First-principles data

Cs2K3AuO2Te (space group No. 115), on the lattice of K3Rb2AuO2Te by TM -> calculated Eg 0.93 eV
Mg4MnCd3S4Te4 (space group No. 8) by r2SCAN -> harmonic mean of the directional hole effective masses 0.485 m_0, highest spin magnetic moment among all atomic sites 4.415 μ_B
B3AlN2As2 (space group No. 6) by LAK -> harmonic mean of the directional hole effective masses 0.303 m_0
TiV2CN2 (space group I4/mmm) by PBEsol -> S-wave velocity of the polycrystalline material 5.826 km/s, Debye temperature from elastic constants 928.7 K
CH7N7O4 (space group No. 7), +0.75% biaxial strain in the (001) plane by r²SCAN+D3(BJ) -> total energy per atom referenced to zero strain 0.079 meV per atom, mean biaxial stress (tension positive) 0.176 GPa
Sc5Bi4Se (space group Immm) by SCAN -> density of states N(E) averaged over approximately EF ± 0.2 eV 0.297 states/eV per atom
Cs2GeCl2At2 (space group No. 139) by HSE06 -> calculated lowest direct band-gap energy E_dir 2.256 eV, harmonic mean of the directional hole effective masses 0.558 m_0
CsMg2Cd2As3 (space group P-4m2) by PBEsol -> Debye temperature from elastic constants 215.1 K
Cr5NiSe8 (space group No. 10) by PBEsol+DMFT -> largest paramagnetic-state d-shell local moment at long times 3.611 μ_B, largest instantaneous d-electron local moment 3.795 μ_B
Sr2YO3 (space group No. 164), P-3m1 order with 17% unlike pairs by SevenNet-l3i5 (machine-learned potential) -> VRH shear modulus G 46.08 GPa, Young's modulus (Voigt–Reuss–Hill average) 118.0 GPa, single-crystal elastic constant C11 148.7 GPa, single-crystal elastic constant C12 57.81 GPa, single-crystal elastic constant C13 58.27 GPa, single-crystal elastic constant C33 160.8 GPa
Fe4IrIn5 (space group No. 123) by r2SCAN -> total magnetic moment per atom 0.93 Bohr magnetons per atom
Fe3RhSi4 (space group R3) by HSE12s -> total magnetic moment per atom 0.88 Bohr magnetons per atom
Ag15P4S16Cl3 (space group No. 220), +3% biaxial strain in the (110) plane by r2SCAN (remark: doubtful: the cells may differ in a second way, such as a distortion that only some of them made, so their differences needn't come from the stated change) -> total energy per atom referenced to zero strain 4.448 meV per atom, mean biaxial stress (tension positive) 1.444 GPa
V2Cr2Al5 (space group No. 71), +2% biaxial strain in the (001) plane by r2SCAN -> density of states N(E) averaged over approximately EF ± 0.2 eV 0.567 states/eV per atom, spin polarisation of the electronic states near the Fermi level -39.44 %, highest spin magnetic moment among all atomic sites 3.304 μ_B, total energy per atom referenced to zero strain 12.35 meV per atom, mean biaxial stress (tension positive) 4.202 GPa
Cu3AuIn5Sn3 (space group No. 8) by HSE06 -> calculated Eg 0.00 eV
Sc2CrNi9 (space group No. 123), +0.5% uniaxial strain along [001] by PBEsol -> a-axis length 3.584 Å, length of lattice vector c 10.88 Å, crystallographic density Dx 7.968 g cm⁻³, ⟨dNN⟩ 2.483 Å, shortest bond length from Ni to its first coordination sphere 2.432 Å, maximum distance from Ni to its first-shell neighbors 2.653 Å
Mn3Fe2Co2 (space group No. 160), +1% biaxial strain in the (0001) plane by r2SCAN -> density of states N(E) averaged over approximately EF ± 0.2 eV 1.450 states/eV per atom, total energy per atom referenced to zero strain 4.388 meV per atom, mean biaxial stress (tension positive) 6.788 GPa
FeAu (space group No. 166), spins ferromagnetic by r2SCAN -> total magnetic moment per atom 1.52 Bohr magnetons per atom
Co2Cu4AgMg (space group No. 25), on the lattice of Co2Cu4AgAl by r2SCAN -> total magnetic moment per atom 0.39 Bohr magnetons per atom
AgCu2GaSe4 (space group No. 121) by r2SCAN -> ΔHf -0.35 eV/atom
CS2 (space group No. 64) by r²SCAN+rVV10 -> calculated Eg 3.17 eV
Y2PdMn3Ga4 (space group No. 115) by HSE06 -> total magnetic moment per atom 1.23 Bohr magnetons per atom
SC16 GaAs, +0.8% biaxial strain in the (001) plane by GFN1-xTB (tight binding) -> average volume per atom 22.3 A^3/atom [experiment: unstrained GaAs (F-43m): volume 22.59 Å³/atom (diffraction)]
Pb3ZnS3Se (space group R3m) by r2SCAN -> harmonic mean of the directional hole effective masses 0.204 m_0